DFT results

orthorhombic BaBr2 [Pnma, no. 62] was studied in r²SCAN+rVV10, where its heat of formation equals -2.6 eV/atom. Measurements on BaBr2 (Pnma) find a formation enthalpy of -757.2 kJ/mol (quoted from a thermochemical compilation).
the Ca4NiCo3Si8O24(010) surface [P1, no. 1] was studied in r²SCAN, where its surface energy σ equals 1.0 J/m2.